[HSE03] cubic Si3N4: calculated Eg = 4.37 eV [observed: band gap 5.05 eV (γ, spinel, direct)]
[DFT-HSE06] InTe [P6_3/mmc, #194]: calculated Eg = 0.84 eV [observed: InTe (P63/mmc): band gap 2.1 eV (film, 1 layer, scanning tunnelling spectroscopy)]